Simulation summary

Within optB88-vdW, a 2D form of HfS<sub>2</sub> (hafnium disulfide) [R-3m, no. 166] (1 layer) is found to have a directionally averaged hole effective mass (harmonic mean) of 0.256 m_0. the Y<sub>2</sub>S<sub>2</sub>Se (0 1 0) surface [Immm, no. 71] (10.7 Å film) was studied in hybrid DFT (HSE06), where its average distance from each atom to its closest neighbor equals 2.683 Å, its film thickness t from the outermost nuclear positions equals 8.712 Å and its shortest interatomic distance d<sub>min</sub> equals 2.605 Å. PtSn4 [P4/nbm] was studied in DFT-PBEsol (remark: doubtful), where its density of states within about 0.2 eV of the Fermi energy equals 0.431 states/eV per atom. A germanium-on-silicon substitution (Ge<sub>Si</sub>) in TiPdSi [Pnma, no. 62] (1 in 8) was studied in SevenNet-l3i5+D3(BJ) (machine-learned potential), where its substitution energy E<sub>sub</sub> equals 0.48 eV. ThCr2Si2-type ErFe2Ge2 [I4/mmm] was studied in hybrid DFT (HSE06), where its calculated band gap equals 0.00 eV. Experiment gives ErFe2Ge2 (I4/mmm) a band gap of 0 eV (metallic, no gap). A chlorine-on-oxygen substitution (Cl<sub>O</sub>) (next to 1 Nb) in ZrNbO<sub>4</sub>F [P222<sub>1</sub>, no. 17] (1 in 16) was studied in vdW-DF-cx (remark: doubtful), where its net spin magnetization integrated over the cell equals 0.184 Bohr magnetons and its largest local magnetic moment (spin contribution) equals 0.068 Bohr magnetons. A niobium-on-tungsten substitution (Nb<sub>W</sub>) (next to 6 Te) in WMoSeTe<sub>3</sub> [P-6m2, no. 187] (1 in 6) was studied in r2SCAN+rVV10, where its substitution energy E<sub>sub</sub> equals -1.11 eV. Within HISS, the K<sub>2</sub>SnBr<sub>4</sub> (0 0 1) surface [C2/m, no. 12] (15.7 Å film) is found to have a calculated band gap of 3.50 eV. Within r2SCAN+D3(BJ), Hf<sub>2</sub>PSe<sub>2</sub> [C2/m, no. 12] is found to have a volume per atom of 21.7 Å3/atom. Within GAM, a silicon-on-oxygen substitution (Si<sub>O</sub>) in rhombohedral BTO (1 in 21) (remark: doubtful: it includes the strain energy of another functional's geometry) is found to have a substitution energy E<sub>sub</sub> of 8.68 eV. Within DFT (r2SCAN), TiMoSe<sub>3</sub>Te [P3m1, no. 156] is found to have a density of states within about 0.4 eV of the Fermi energy of 0.351 states/eV per atom. A niobium-on-titanium substitution (Nb<sub>Ti</sub>) in TiVFeCo [F-43m, no. 216] (1 in 8) was studied in DFT (r2SCAN) (remark: doubtful), where its unit cell dimension a equals 5.879 Å, its doped-site bond distance d<sub>avg</sub>, averaged over the 8 nearest neighbours equals 2.593 Å and its change in cell volume per atom equals 0.610 %. Within DFT-PBEsol, a carbon-on-nitrogen substitution (C<sub>N</sub>) (5-fold site) in Li<sub>4</sub>Sr<sub>3</sub>Ge<sub>2</sub>N<sub>6</sub> [C2/m, no. 12] (1 in 18) is found to have a net spin magnetization integrated over the cell of 1 Bohr magnetons and a largest local magnetic moment (spin contribution) of 0.370 Bohr magnetons. the BaZnAl<sub>2</sub> (11-20) surface [R-3m, no. 166] (6.5 Å film) was studied in AM05 (remark: doubtful: it includes the strain energy of another functional's geometry), where its surface energy σ equals 0.78 J m⁻². Within DFT-PBEsol, the (110) surface of Sc2FeAg [P4/mmm] (8.8 Å film) (remark: doubtful) is found to have a density of states within about 0.2 eV of the Fermi energy of 1.048 states/eV per atom. Within MACE-MPA-0 (machine-learned potential), a neutral vacancy on the hafnium sublattice (V<sub>Hf</sub>) (site 2 of 2) in ScHf<sub>3</sub>Ir<sub>12</sub> [P4/mmm, no. 123] (32-atom cell, from the pure elements) is found to have a formation energy E<sub>f</sub> of 5.72 eV. A neutral vacancy on the iridium sublattice (V<sub>Ir</sub>) in IrCuO<sub>4</sub> [I4<sub>1</sub>md, no. 109] (24-atom cell) was studied in DFT-PBEsol, where its density of states within about 0.4 eV of the Fermi energy equals 0.627 states/eV per atom. the VWGe<sub>4</sub> (1 1 0) surface [P4/mmm, no. 123] (9.3 Å film) was studied in DFT (r2SCAN), where its density of states within about 0.2 eV of the Fermi energy equals 0.565 states/eV per atom, its spin polarization near the Fermi level equals 6.58 % and its largest local magnetic moment (spin contribution) equals 2.374 Bohr magnetons. Within DFT (LDA), a sheet of Zr3NbS8 [R-3m] (1 layer) is found to have a work function φ of 5.66 eV. The (010) surface of Zn2SeTe [Cm] (10.4 Å film) was studied in DFT (r2SCAN), where its electron affinity (EA) equals 3.43 eV. Within DFT (r2SCAN), a sulfur-on-carbon substitution (S<sub>C</sub>) in Zr<sub>4</sub>CN<sub>3</sub> [P4/mmm, no. 123] (1 in 4) is found to have a substitution energy E<sub>sub</sub> of 0.47 eV. Hg<sub>3</sub>Mg<sub>2</sub>S<sub>4</sub>Se [Imm2, no. 44] was studied in r2SCAN+D3(BJ), where its density of states within about 0.4 eV of the Fermi energy equals 0.228 states/eV per atom. Within r2SCAN+SOC, a neutral vacancy on the niobium sublattice (V<sub>Nb</sub>) in TiNbZnSn [Pmmm, no. 47] (32-atom cell) is found to have a density of states within about 0.4 eV of the Fermi energy of 0.513 states/eV per atom. Ti<sub>11</sub>MoSe<sub>16</sub> [Pm, no. 6] was studied in HSEsol, where its density of states within about 0.4 eV of the Fermi energy equals 0.386 states/eV per atom.